In experiments on Ag (Fm-3m), the longitudinal speed of sound is 3.6 km/s (approximate), the transverse speed of sound is 1.61 km/s (298 K), the mean speed of sound is 1.817 km/s (Debye average of CRC Handbook measured speeds) and the Debye temperature is 210 K (calorimetric, specific heat). metallic silver (R-3m) was studied in DFT-r2SCAN (remark: metallic, and in good metals electrons carry most of the heat), where its Wiedemann–Franz estimate of κe at T = 300 K equals 360 W/(m K), its K/G equals 3.47, its longitudinal sound velocity vL equals 3.72 km/s, its transverse elastic wave velocity vt equals 1.70 km/s, its Debye-averaged speed of sound equals 1.91 km/s, its θD equals 220 K and its minimal lattice thermal conductivity (k_min) equals 0.59 W/(m K).
TmRu2Ge2 (I4/mmm) was studied in DFT-r2SCAN (remark: metallic, and in good metals electrons carry most of the heat), where its Wiedemann–Franz estimate of κe at T = 300 K equals 31 W/(m K), its K/G equals 2.43, its longitudinal sound velocity vL equals 4.90 km/s, its transverse elastic wave velocity vt equals 2.53 km/s, its Debye-averaged speed of sound equals 2.83 km/s, its θD equals 326 K and its minimal lattice thermal conductivity (k_min) equals 0.83 W/(m K).
Within DFT-r2SCAN, LaIrIn5 (P4/mmm) (remark: metallic, and in good metals electrons carry most of the heat) is found to have a Wiedemann–Franz estimate of κe at T = 300 K of 49 W/(m K), a K/G of 1.80, a longitudinal sound velocity vL of 3.90 km/s, a transverse elastic wave velocity vt of 2.20 km/s, a Debye-averaged speed of sound of 2.45 km/s, a θD of 252 K and a minimal lattice thermal conductivity (k_min) of 0.55 W/(m K).
Heusler Rh2MnSn was studied in DFT-r2SCAN (remark: metallic, and in good metals electrons carry most of the heat), where its Wiedemann–Franz estimate of the electron thermal conductivity in PBEsol at 300 K equals 52 W/(m K), its K/G equals 2.70, its longitudinal sound velocity vL equals 5.21 km/s, its transverse elastic wave velocity vt equals 2.59 km/s, its Debye-averaged speed of sound equals 2.91 km/s, its θD equals 349 K and its minimal lattice thermal conductivity (k_min) equals 0.94 W/(m K).
IrAl6Si2 (P-62m) was studied in DFT-r2SCAN (remark: metallic, and in good metals electrons carry most of the heat), where its Wiedemann–Franz estimate of κe at T = 300 K equals 53 W/(m K), its K/G equals 1.65, its longitudinal sound velocity vL equals 6.45 km/s, its transverse elastic wave velocity vt equals 3.74 km/s, its Debye-averaged speed of sound equals 4.15 km/s, its θD equals 490 K and its minimal lattice thermal conductivity (k_min) equals 1.2 W/(m K).
Within DFT-r2SCAN, HfRh2Zn (P4/mmm) (remark: metallic, and in good metals electrons carry most of the heat) is found to have a Wiedemann–Franz estimate of κe at T = 300 K of 58 W/(m K), a K/G of 2.37, a longitudinal sound velocity vL of 5.00 km/s, a transverse elastic wave velocity vt of 2.60 km/s, a Debye-averaged speed of sound of 2.91 km/s, a θD of 351 K and a minimal lattice thermal conductivity (k_min) of 0.93 W/(m K).
ZrNi4P2 (P42/mnm) was studied in DFT-r2SCAN (remark: metallic, and in good metals electrons carry most of the heat), where its Wiedemann–Franz estimate of κe at T = 300 K equals 17 W/(m K), its K/G equals 2.36, its longitudinal sound velocity vL equals 6.59 km/s, its transverse elastic wave velocity vt equals 3.43 km/s, its Debye-averaged speed of sound equals 3.84 km/s, its θD equals 499 K and its minimal lattice thermal conductivity (k_min) equals 1.4 W/(m K).
Within DFT-r2SCAN, Y3PdZn2 (P4/mmm) (remark: metallic, and in good metals electrons carry most of the heat) is found to have a Wiedemann–Franz estimate of κe at T = 300 K of 21 W/(m K), a K/G of 2.03, a longitudinal sound velocity vL of 4.41 km/s, a transverse elastic wave velocity vt of 2.41 km/s, a Debye-averaged speed of sound of 2.68 km/s, a θD of 284 K and a minimal lattice thermal conductivity (k_min) of 0.65 W/(m K).
Within DFT-r2SCAN, ZnMn2Se4 (Fd-3m) (remark: metallic, and in good metals electrons carry most of the heat) is found to have a Wiedemann–Franz estimate of the electron thermal conductivity in PBEsol at 300 K of 7.8 W/(m K), a K/G of 3.69, a longitudinal sound velocity vL of 4.16 km/s, a transverse elastic wave velocity vt of 1.85 km/s, a Debye-averaged speed of sound of 2.09 km/s, a θD of 224 K and a minimal lattice thermal conductivity (k_min) of 0.56 W/(m K).
Within DFT-r2SCAN, Hf4InGaC2 (P-6m2) (remark: metallic, and in good metals electrons carry most of the heat) is found to have a Wiedemann–Franz estimate of κe at T = 300 K of 46 W/(m K), a K/G of 1.37, a longitudinal sound velocity vL of 5.02 km/s, a transverse elastic wave velocity vt of 3.05 km/s, a Debye-averaged speed of sound of 3.37 km/s, a θD of 391 K and a minimal lattice thermal conductivity (k_min) of 0.94 W/(m K).
Within DFT-r2SCAN, Zr3ZnN (Cmcm) (remark: metallic, and in good metals electrons carry most of the heat) is found to have a Wiedemann–Franz estimate of κe at T = 300 K of 13 W/(m K), a K/G of 1.68, a longitudinal sound velocity vL of 6.08 km/s, a transverse elastic wave velocity vt of 3.50 km/s, a Debye-averaged speed of sound of 3.89 km/s, a θD of 449 K and a minimal lattice thermal conductivity (k_min) of 1.1 W/(m K).
Within DFT-r2SCAN, LaMgPd (P-62m) (remark: metallic, and in good metals electrons carry most of the heat) is found to have a Wiedemann–Franz estimate of κe at T = 300 K of 11 W/(m K), a K/G of 3.01, a longitudinal sound velocity vL of 3.82 km/s, a transverse elastic wave velocity vt of 1.83 km/s, a Debye-averaged speed of sound of 2.06 km/s, a θD of 213 K and a minimal lattice thermal conductivity (k_min) of 0.50 W/(m K).